Simulation summary

| formula | space group | system | functional | remark | result | experiment |
|---|---|---|---|---|---|---|
| ordered CdS0.875Se0.125 | Pmm2, no. 25 | neutral native Cd interstitial (Cd_i), 32-atom simulation cell | DFT-LDA | - | theoretical largest spacing between adjacent energy levels near the Fermi level 0.323 eV; theoretical electronic gap between occupied and empty levels 0.000 eV | - |
| Rb2NaTlF6 | Fm-3m, no. 225 | In-on-Tl substitution (In_Tl), 1 out of 4 | TM | - | theoretical largest spacing between adjacent energy levels near the Fermi level 4.062 eV; theoretical electronic gap between occupied and empty levels 4.062 eV | - |
| Rb3NiF7 | P4/mbm, no. 127 | - | r2SCAN50 | - | theoretical largest spacing between adjacent energy levels near the Fermi level 7.379 eV; theoretical electronic gap between occupied and empty levels 7.379 eV | - |
| scandium orthovanadate | Cmcm, no. 63 | Hf-on-vanadium substitution (Hf_V), 1 out of 6 | TASK | - | theoretical largest spacing between adjacent energy levels near the Fermi level 3.541 eV; theoretical electronic gap between occupied and empty levels 0.117 eV | undoped ScVO4 (I41/amd): optical gap 3.49 eV (77 K, lowest band of the luminescence excitation spectrum) |
| Hf2ZrSiC4 | P3m1, no. 156 | B-on-Si substitution (B_Si), 1 out of 4 | DD-RSH-CAM | - | theoretical largest spacing between adjacent energy levels near the Fermi level 0.637 eV; theoretical electronic gap between occupied and empty levels 0.637 eV; total spin magnetic moment of the cell 1 Bohr magnetons; maximum local spin moment 0.349 Bohr magnetons | - |
| Al6BP7 | R3m, no. 160 | As-on-P substitution (As_P) (site 4 of 7), 1 out of 21 | HSE06 hybrid DFT | - | theoretical largest spacing between adjacent energy levels near the Fermi level 1.830 eV; theoretical electronic gap between occupied and empty levels 1.830 eV | - |
| SrO6Cl2 | Fdd2 | - | r2SCAN+D4 | - | theoretical largest spacing between adjacent energy levels near the Fermi level 5.896 eV; theoretical electronic gap between occupied and empty levels 5.896 eV | - |
| SrSbAsO6 | P312, no. 149 | neutral O vacancy (V_O), 27-atom simulation cell | HSE06 hybrid DFT | - | theoretical largest spacing between adjacent energy levels near the Fermi level 3.554 eV; theoretical electronic gap between occupied and empty levels 3.554 eV | - |
| chalcopyrite MgSiP2 | I-42d | - | HSE06 hybrid DFT | - | theoretical largest spacing between adjacent energy levels near the Fermi level 2.004 eV; theoretical electronic gap between occupied and empty levels 2.004 eV | band gap 2.03 eV (chalcopyrite) |
| Al2O3 | Cm | neutral O vacancy (3-fold site), 30-atom cell | evGW0@r2SCAN | - | theoretical largest spacing between adjacent energy levels near the Fermi level 6.808 eV; theoretical electronic gap between occupied and empty levels 6.808 eV | undoped Al2O3 (sapphire, R-3c): band gap 9.0 eV (300 K) |
| MgZn5S4Se2 | Cm, no. 8 | Ga-on-Zn substitution (Ga_Zn) (site 4 of 5), 1 out of 10 | PBEsol+D3(BJ) | - | theoretical largest spacing between adjacent energy levels near the Fermi level 1.355 eV; theoretical electronic gap between occupied and empty levels 0.000 eV | - |
| AgNCO | R3m, no. 160 | - | HSE06 hybrid DFT | - | theoretical largest spacing between adjacent energy levels near the Fermi level 3.384 eV; theoretical electronic gap between occupied and empty levels 3.384 eV | - |
| CdHg2Zn2Se5 | Cm, no. 8 | Al-on-Zn substitution (Al_Zn) (site 1 of 2), 1 out of 6 | HSE06 hybrid DFT | - | theoretical largest spacing between adjacent energy levels near the Fermi level 0.449 eV; theoretical electronic gap between occupied and empty levels 0.000 eV | - |
| ordered MoS1.75Te0.25 | Cm, no. 8 | - | HSE06+D3(BJ) | - | theoretical largest spacing between adjacent energy levels near the Fermi level 1.057 eV; theoretical electronic gap between occupied and empty levels 1.057 eV | - |
| zinc orthosilicate | P-3m1, no. 164 | N-on-O substitution (N_O) (4-fold site), 12.5% N doping | HSE12 | - | theoretical largest spacing between adjacent energy levels near the Fermi level 3.467 eV; theoretical electronic gap between occupied and empty levels 0.000 eV; total spin magnetic moment of the cell 1 Bohr magnetons; maximum local spin moment 0.495 Bohr magnetons | undoped Zn2SiO4 (willemite, R-3): band gap 5.4 eV |
| Ba4PbSn3O12 | Im-3m, no. 229 | - | r2SCANh | doubtful | theoretical largest spacing between adjacent energy levels near the Fermi level 1.466 eV | - |
| Sc2MoO6 | P4_2/mnm, no. 136 | neutral Sc vacancy (V_Sc), 36-atom simulation cell | r2SCAN meta-GGA | - | theoretical largest spacing between adjacent energy levels near the Fermi level 1.260 eV; theoretical electronic gap between occupied and empty levels 0.698 eV | - |
| Ca2GeS4 | Ama2, no. 40 | - | B3LYP | - | theoretical largest spacing between adjacent energy levels near the Fermi level 3.998 eV; theoretical electronic gap between occupied and empty levels 3.998 eV | - |
| In4Al3P3As4 | Cm, no. 8 | Zn-on-In substitution (Zn_In) (site 3 of 4), 1 out of 12 | TM | - | theoretical largest spacing between adjacent energy levels near the Fermi level 0.929 eV; theoretical electronic gap between occupied and empty levels 0.000 eV | - |
| RbH3O2 | Cc, no. 9 | - | HSEsol | - | theoretical largest spacing between adjacent energy levels near the Fermi level 5.839 eV; theoretical electronic gap between occupied and empty levels 5.839 eV | - |
| CaV2O5 | Pmmn, no. 59 | In-on-vanadium substitution (In_V), 1 out of 8 | HSE03 | not the ground state; doubtful | theoretical largest spacing between adjacent energy levels near the Fermi level 1.566 eV | - |
| In2GaAl3N6 | R3, no. 146 | S-on-N substitution (S_N) (site 2 of 4), 1 out of 24 | DFT (PBEsol) | - | theoretical largest spacing between adjacent energy levels near the Fermi level 1.386 eV; theoretical electronic gap between occupied and empty levels 0.000 eV | - |
| SrBi2O6 | P-31m | - | CAM-B3LYP | - | theoretical largest spacing between adjacent energy levels near the Fermi level 5.772 eV; theoretical electronic gap between occupied and empty levels 5.772 eV | optical gap 1.93 eV (diffuse reflectance) |
| SrCaAgBi | F-43m, no. 216 | - | ωB97X | doubtful | theoretical largest spacing between adjacent energy levels near the Fermi level 4.202 eV; theoretical electronic gap between occupied and empty levels 4.202 eV | - |